Calculated properties

BaV2O6 (Pnma) by r2SCAN -> bulk modulus B 61 GPa; vs lab value: BaV2O6 (C222): bulk modulus 50 GPa (powder X-ray diffraction in a diamond anvil cell below 4 GPa)
DyPd2Si2 (I4/mmm) by r2SCAN -> formation energy from the elements -0.98 eV per atom